First-principles data

| compound | symmetry | system | functional | remark | result | lab value |
|---|---|---|---|---|---|---|
| HfS3Se3Zr2 | #156 | - | rVV10 | - | calculated min. direct gap 1.197 eV | - |
| GeCl4 | C2/c | at 3 GPa | rev-vdW-DF2 | - | V/N 23.4 Å3/atom | GeCl4 (P21/c) at ambient pressure: volume 29.76 Å³/atom (193 K, diffraction) |
| ordered Hf0.2Ti0.8S2 | #12 | - | r2SCAN+rVV10 | - | lowest zone-centre optic mode frequency (negative when imaginary) 14.31 1/cm | - |
| In4AlPAs4 | Imm2 | - | DFT (PBEsol) | - | calculated min. direct gap 0.162 eV | - |
| ordered Si0.5Sn0.5 | #187 | at a pressure of 2 GPa | PET-OMAD-S (machine-learned potential) | - | lowest zone-centre optic mode frequency (negative when imaginary) 41.43 1/cm; Tr(κL)/3 at room temperature 30.09 W m-1 K-1; lattice thermal conductivity perpendicular to the c axis at room temperature 32.01 W m-1 K-1; lattice thermal conductivity κL along c at room temperature 26.24 W m-1 K-1; isotropic average of the lattice thermal conductivity tensor at room temperature in the absence of isotopic disorder 33.66 W m-1 K-1 | - |
| MoWN2 | P-6m2 | on the lattice of ZrWN2 | DFT (PBEsol) | - | electronic DOS in a window of about ±0.2 eV centered on the Fermi energy 0.772 states/eV per atom; average vF 4.154 10⁵ m/s | - |
| AsBaNa | #194 | - | hybrid DFT (HSE06) | - | calculated min. direct gap 0.245 eV | - |
| ordered Mg0.4Zn0.6Se0.8Te0.2 | #160 | uniaxial [1-100] strain of -1.2% | DFT (PBEsol) | - | calculated min. direct gap 0.432 eV | - |
| AgCs4I3 | #65 | at a pressure of 2 GPa | DFT (r2SCAN) | without LO-TO splitting | highest optical phonon frequency at Γ 94 1/cm | - |
| Rb2Se4TaTl | #121 | - | r2SCAN+D3(BJ)-ATM | without LO-TO splitting | highest optical phonon frequency at Γ 273 1/cm | - |
| AlB2P2As | I-4m2 | -1% biaxial strain in the (001) plane | evGW0@r2SCAN | - | calculated min. direct gap 1.696 eV | - |
| SSn | #62 | - | DFT (PBEsol) | - | distance from S to its farthest first-shell neighbor 2.674 Å | - |
| ordered Sn0.5Ge0.5 | #216 | - | DFT-LDA | - | electronic DOS in a window of about ±0.2 eV centered on the Fermi energy 0.043 states/eV per atom | - |
| BiK2Mg2P | #99 | - | DFT-LDA | - | V/N 27.4 Å3/atom | - |
| AuP2 | P21/c | - | PET-MAD-S 1.6 (machine-learned potential) | - | V/N 19.1 Å3/atom | - |
| ordered AlP0.8Sb0.2 | #82 | - | DFT-LDA | - | calculated E_gap 1.30 eV | - |
| CsNaPRb | #186 | - | vdW-DF3-opt2 | - | ΔE_mix vs. P63/mmc Rb2NaP and P63/mmc Cs2NaP 6.910 meV atom⁻¹ | - |
| Mg2OSc6 | #225 | - | DFT-LDA | - | bulk modulus 71 GPa | - |
| RhSbSe | #198 | at a pressure of 10 GPa | r2SCAN+rVV10 | - | V/N 18.6 Å3/atom | - |
| stannite Ag2SnTe4Zn | - | - | SCAN0 | - | calculated E_gap 1.16 eV | - |
| Al5Co4Ta | #123 | - | DFT (PBEsol) | - | electronic DOS in a window of about ±0.2 eV centered on the Fermi energy 0.481 states/eV per atom; GH 113.9 GPa; aggregate Young's modulus Y (VRH) 283.7 GPa; elastic constant C11 323.8 GPa; elastic constant C12 111.9 GPa; elastic constant C13 133.4 GPa | - |
| Ag3Zn4 | #139 | - | PET-OMat-S (machine-learned potential) | - | bulk modulus 81 GPa | - |
| BiCa2LiO | #123 | - | r2SCAN+D3(BJ) | - | formation energy per atom -1.85 eV atom⁻¹ | - |
| ordered Hg0.4Zn0.6S0.6Te0.4 | #8 | - | hybrid DFT (HSE06) | - | average distance between Hg and its 4 nearest neighbours 2.682 Å | - |
| AlAs3Ga4N2 | #160 | +0.5% (0001) biaxial strain | DFT (r2SCAN) | - | out-of-plane strain normal to (0001) -0.243 % | - |
| FeInRh2 | #123 | at a pressure of 6 GPa | hybrid DFT (HSE06) | - | V/N 14.6 Å3/atom | - |
| Pd2SrZr | #123 | - | PET-OMat-S (machine-learned potential) | - | V/N 22.6 Å3/atom | - |
| BaLa2O3 | P-3m1 | - | MACE-MPA-0 (machine-learned potential) | without LO-TO splitting | highest optical phonon frequency at Γ 254 1/cm | - |
| Al2Co3Tl | #123 | lattice parameters set to Co3GeAl2 values | hybrid DFT (HSE06) | without LO-TO splitting | highest optical phonon frequency at Γ 485 1/cm | - |
| Cu2MnSnSSe3 | Cm | - | hybrid DFT (HSE06) | - | max. atomic spin moment ms 4.483 μB | - |
| CNb2Pd | #166 | - | hybrid DFT (HSE06) | - | V/N 14.2 Å3/atom | - |
| Cd3HgS2Se2 | P3m1 | - | PET-OMat-S (machine-learned potential) | - | V/N 28.2 Å3/atom | - |